Simulation summary

Mg2BeB2C3 (space group Cmcm) by a learned potential, on a structure that the potential relaxed and DFT didn't → volume after relaxation with a machine-learning interatomic potential instead of DFT 9.27 Å^3/atom, ΔEf with both energy and relaxation from an ML potential instead of DFT -0.078 eV/atom, energy relative to competing phases from a machine-learning potential, on a geometry optimized with the potential but not with DFT 136 meV per atom
rhombohedral K2Fe4Co4Sn3Sb21 (space group R3) by a learned potential, on a structure that the potential relaxed and DFT didn't → volume after relaxation with a machine-learning interatomic potential instead of DFT 22.43 Å^3/atom, ΔEf with both energy and relaxation from an ML potential instead of DFT -0.165 eV/atom, energy relative to competing phases from a machine-learning potential, on a geometry optimized with the potential but not with DFT 35 meV per atom
tetragonal beryllium silicate (Be2SiO4) (space group I-42d) by a learned potential, on a structure that the potential relaxed and DFT didn't → volume after relaxation with a machine-learning interatomic potential instead of DFT 8.02 Å^3/atom, ΔEf with both energy and relaxation from an ML potential instead of DFT -3.107 eV/atom, energy relative to competing phases from a machine-learning potential, on a geometry optimized with the potential but not with DFT 75 meV per atom; vs experimental value: Be2SiO4 (R-3): volume = 8.82 Å³/atom (diffraction); Be2SiO4 (phenakite, R-3): formation enthalpy = -2143.1 kJ/mol, or -3.1731 eV/atom (298 K)
orthorhombic Cs2NiP (space group Cmcm) by a learned potential, on a structure that the potential relaxed and DFT didn't → volume after relaxation with a machine-learning interatomic potential instead of DFT 30.78 Å^3/atom, ΔEf with both energy and relaxation from an ML potential instead of DFT -0.279 eV/atom, energy relative to competing phases from a machine-learning potential, on a geometry optimized with the potential but not with DFT 97 meV per atom
orthorhombic Y2PtTe3 (space group Cmcm) by a learned potential, on a structure that the potential relaxed and DFT didn't → volume after relaxation with a machine-learning interatomic potential instead of DFT 26.20 Å^3/atom, ΔEf with both energy and relaxation from an ML potential instead of DFT -1.303 eV/atom, energy relative to competing phases from a machine-learning potential, on a geometry optimized with the potential but not with DFT 124 meV per atom
hexagonal Ta2MnC (space group P6_3/mmc) by a learned potential, on a structure that the potential relaxed and DFT didn't → volume after relaxation with a machine-learning interatomic potential instead of DFT 14.35 Å^3/atom, ΔEf with both energy and relaxation from an ML potential instead of DFT -0.325 eV/atom, energy relative to competing phases from a machine-learning potential, on a geometry optimized with the potential but not with DFT 213 meV per atom
AgAlTi2O6 (space group C2/m) by a learned potential, on a structure that the potential relaxed and DFT didn't → volume after relaxation with a machine-learning interatomic potential instead of DFT 10.74 Å^3/atom, ΔEf with both energy and relaxation from an ML potential instead of DFT -2.841 eV/atom, energy relative to competing phases from a machine-learning potential, on a geometry optimized with the potential but not with DFT 23 meV per atom
monoclinic molybdenum pentoxide (Mo2O5) (space group C2/c) by a learned potential, on a structure that the potential relaxed and DFT didn't → volume after relaxation with a machine-learning interatomic potential instead of DFT 11.37 Å^3/atom, ΔEf with both energy and relaxation from an ML potential instead of DFT -1.947 eV/atom, energy relative to competing phases from a machine-learning potential, on a geometry optimized with the potential but not with DFT 42 meV per atom